Calculated properties

Task: estimate the r²SCAN result for ordered Cd0.25Zn0.75O (Amm2).
Answer: me* 0.16 m0

Task: estimate the PBE result for Li2V4O11 (C2/m) (remark: doubtful).
Answer: hole effective mass (harmonic mean over directions) 6.401 m0

Task: estimate the PET-OMAD-S (machine-learned potential) result for ordered Sn0.25Ge0.75 (P-3m1) ((0001) plane strained biaxially by +1.5%).
Answer: strain energy 3.965 meV atom⁻¹ and mean in-plane normal stress in the tension-positive convention 1.601 GPa

Task: estimate the PET-MAD-S 1.6 (machine-learned potential) result for KZn2Ga (F-43m).
Answer: volume per atom 21.5 Å³ per atom

Q: What does HSE03 give for alpha-GeTe (R3m) (-1.6% biaxial strain in the (11-20) plane)?
A: The calculated E_gap is 0.29 eV.
In the lab, unstrained GeTe (R3m) shows an optical gap of 0.8 eV (crystalline, approximate absorption edge, probably Burstein-shifted above the true gap).

Task: estimate the PBEsol result for Pt3NiAl4 (R3) (+0.5% biaxial strain in the (0001) plane).
Answer: density of states within about 0.2 eV of the Fermi energy 0.193 states/eV per atom, strain energy 0.712 meV atom⁻¹ and mean in-plane normal stress in the tension-positive convention 1.579 GPa

Q: What does GW (G0W0@PBE) give for LaScBiAlO6 (R3)?
A: The calculated E_gap is 3.62 eV.

Task: estimate the revPBE+D3(BJ) result for Ge2SiC (P-4m2) ((001) plane strained biaxially by -2%).
Answer: density of states within about 0.2 eV of the Fermi energy 0.051 states/eV per atom, strain energy 8.705 meV atom⁻¹ and mean in-plane normal stress in the tension-positive convention -4.433 GPa

Task: estimate the SevenNet-0 (machine-learned potential) result for Sc5BN6 (P3m1).
Answer: E_f -1.36 eV/atom

Task: estimate the rigid-ion Morse (force field) result for Al2O3 (R-3).
Answer: total energy with respect to the Pna21 structure 95.23 meV atom⁻¹

Q: What does PBE give for ordered In0.125Ga0.75Al0.125N (P-42m) ((001) plane strained biaxially by -2.4%)?
A: The lattice strain Δd/d0 of the (001) planes is 2.527 %.

Task: estimate the PET-OMAD-S (machine-learned potential) result for LiOsO3 (R-3c).
Answer: volume per atom 9.7 Å³ per atom

Q: What does rSCAN give for simple cubic Bi (Pm-3m)?
A: The volume per atom is 34.8 Å³ per atom.
Experimentally, Bi (R-3m) has a volume of 35.38 Å³/atom (diffraction).

Q: What does HSE06@PBE give for beta-Mg2P2O7 (C2/m)?
A: The calculated Eg^dir is 7.808 eV.

Q: What does LDA give for TaNbVN3 (P3m1) (under uniaxial strain of +2% in the [1-100] direction)?
A: The a-axis length is 2.897 angstrom, the unit-cell parameter c is 8.285 angstrom, the density is 10.25 g/cm3, the average nearest-neighbour interatomic distance is 2.137 angstrom, the d_min(V–first shell) is 2.086 angstrom and the maximum first-shell bond length around vanadium is 2.117 angstrom.

Q: What does MACE-MPA-0 (machine-learned potential) give for HTaO3 (R-3)?
A: The volume per atom is 11.7 Å³ per atom.